{"compound": "monoclinic WAs₂ (tungsten diarsenide)", "space_group": "C2/m, monoclinic", "measured": "a = 9.085, b = 3.318, c = 7.69 Å (powder, X-ray diffraction, on the paper's own axes)", "method": "PBEsol", "unit-cell parameter a [Å]": 9.070, "b-axis lattice constant [Å]": 3.303, "c [Å]": 7.672, "crystal density [g cm⁻³]": 11.04, "mean nearest-neighbour distance [Å]": 2.540, "conventional-cell β [degrees]": 119.2}